Calculated properties

compound, space group, theory, remark, longitudinal sound speed in the polycrystalline material [km/s], transverse elastic wave velocity in the polycrystal [km/s], Debye temperature derived from elastic moduli [K], measured
CoVSi, F-43m, MACE-MPA-0 (machine-learned potential), -, 7.208, 3.618, 505.5, -
LuNiP, F-43m, PET-OMat-S+D3(BJ) (machine-learned potential), -, 5.109, 2.852, 374.8, -
ZnAl5O8, F-43m, MACE-MPA-0 (machine-learned potential), -, 9.094, 4.932, 773.4, -
InScO3, Pm-3m, MACE-MPA-0 (machine-learned potential), -, 6.072, 3.103, 432.4, -
CrHfN2, P4/mmm, DFT (r2SCAN), -, 6.857, 4.102, 615.7, -
MgAgAs-type SnAuLu, -, PET-OMAD-S (machine-learned potential), -, 3.513, 1.824, 211.8, -
Ge-II, -, DFT (PBEsol), -, 4.509, 2.496, 313.9, "Ge (Fd-3m): longitudinal speed of sound = 5.32 km/s; Ge (cubic, Fd-3m): transverse speed of sound = 3.207 km/s (0 K); Ge (diamond cubic, Fd-3m): Debye temperature = 378 K (calorimetric, from low-temperature heat capacity)"
antifluorite PbMg2, -, WC, -, 3.660, 2.115, 234.5, "Debye temperature = 275 K (from elastic constants, from measured elastic constants)"
TaRuBa2O6, Fm-3m, DFT (PBEsol), -, 6.168, 3.407, 480.4, -
HTlO2, Pa-3, PET-OMat-S+D3(BJ) (machine-learned potential), -, 4.286, 1.948, 295.5, -
GaIn2AsSb2, P3m1, DFT (r2SCAN), "doubtful: the k-mesh, or the interpolation on it, may be too coarse", 3.687, 1.844, 196.3, -
ordered HgTe0.25Se0.75, P-43m, Stillinger-Weber (force field), -, 2.965, 1.455, 157.5, -
A15 Mo3Si, -, PET-OMat-S (machine-learned potential), -, 6.877, 3.877, 523.6, Debye temperature = 450 K
ZnTe, F-43m, PET-OMAD-S (machine-learned potential), -, 3.745, 2.022, 221.2, "longitudinal speed of sound = 3.8 km/s (298 K), Debye temperature = 223 K (zincblende, from elastic constants, low-temperature limit)"
NiSi2, Fm-3m, PET-OMat-S (machine-learned potential), -, 6.373, 2.868, 406.1, -
W, -, GFN1-xTB (tight binding), -, 5.133, 2.805, 361.6, "longitudinal speed of sound = 5.22 km/s (ultrasonic), transverse speed of sound = 2870 m/s (bcc), Debye temperature = 310 K (approximate value)"
SrPbTi2O6, Fm-3m, SevenNet-0 (machine-learned potential), -, 6.649, 3.749, 536.4, -
B2 MgAg, Pm-3m, PET-OMat-S (machine-learned potential), -, 4.105, 2.182, 274.3, -
L12 Cu3Pt, -, SevenNet-l3i5 (machine-learned potential), -, 4.482, 2.202, 313.8, -
CdSe, Fm-3m, PET-MAD-S 1.6 (machine-learned potential), -, 3.870, 2.091, 244.6, "CdSe (P63mc): longitudinal speed of sound = 3.63 km/s, Debye temperature = 182 K; CdSe (hexagonal, class 6mm, P63mc): transverse speed of sound = 1540 m/s (piezoelectrically stiffened shear mode v4D)"
inverse Heusler CoMn2Si, F-43m, PET-OMat-S (machine-learned potential), -, 7.051, 3.960, 587.3, -
L12 TiPt3, Pm-3m, SevenNet-0 (machine-learned potential), -, 4.275, 1.833, 247.6, -
Ir, -, GFN1-xTB (tight binding), -, 4.133, 2.286, 305.8, "longitudinal speed of sound = 5.32 km/s (polycrystal), transverse speed of sound = 3042 m/s (polycrystal, 293 K), Debye temperature = 425 K (fcc, 0 K)"
CsCl-type AlIr, -, DFT (LDA), -, 5.340, 2.702, 382.5, -